Simulation summary

With optB86b-vdW, we obtain for monoclinic PdAu4Sn (space group C2/m) a calculated band-gap energy of 0.0 eV.

Calculations on orthorhombic ordered Mg0.5Hg0.5Te (space group Pmn21) (at 2 GPa) with HSE06 yield a calculated band-gap energy of 1.5 eV.

With HSE06, we obtain for HfPtPdZn (space group I-4m2) a calculated band-gap energy of 0.0 eV.

With sX-LDA, we obtain for A15 Mo3Ge (space group Pm-3n) a calculated band-gap energy of 0.0 eV. Experiment gives Mo3Ge (Pm-3n) a band gap of 0 eV (a metal, no gap).

With r2SCAN+rVV10, we obtain for tetragonal CdRu2Al3 (space group P4/mmm) a calculated band-gap energy of 0.0 eV.

With sX-LDA, we obtain for monoclinic calcium triphosphide (space group C2/m) (on the lattice of BaP3) a calculated band-gap energy of 1.0 eV.

With evGW0@PBEsol, we obtain for monoclinic YSeO3F (space group P21/m) a calculated band-gap energy of 6.7 eV.

Calculations on m-hafnium dioxide (-3.6% uniaxial strain along [100], other dimensions held) with HSE06 yield a calculated band-gap energy of 5.7 eV. When unstrained HfO2 (monoclinic, P21/c) is measured, the band gap is 6.0 eV (approximate).

With LC-ωPBE, we obtain for AlB2P2As (space group Imm2) (+0.5% biaxial strain in the (100) plane) a calculated band-gap energy of 5.6 eV.

With rVV10, we obtain for triclinic PN2Br5 (space group P1) a calculated band-gap energy of 1.5 eV.

With HISS, we obtain for LaScS2 (space group R-3m) (on the lattice of LaYS2) a calculated band-gap energy of 0.0 eV.

Calculations on hexagonal ordered Si0.5Ge0.5 (space group P-6m2) (+3.6% shear strain between [0001] and [11-20]) with HSE06 yield a calculated band-gap energy of 0.8 eV. In the lab, Si0.5Ge0.5 (alloy, amorphous) shows an optical gap of 1.43 eV (film, hydrogenated a-Si,Ge:H, about 50 at.% Ge, magnetron sputtered, Tauc plot).

Calculations on RbCdTlCl6 (space group P312) with DSH yield a calculated band-gap energy of 5.7 eV.

With HSEsol, we obtain for tetragonal MgTiCuIn (space group P4mm) a calculated band-gap energy of 0.0 eV.

Calculations on h-BN (space group P63/mmc) (at 2 GPa) with HSE06 yield a calculated band-gap energy of 5.5 eV. Experiment gives BN (hexagonal (α-BN), P63/mmc) at ambient pressure a band gap of 6.0 eV (approximate).

Calculations on MoV2C2 (space group R-3m) (on the lattice of ZrV2C2) with HSE06 yield a calculated band-gap energy of 0.0 eV.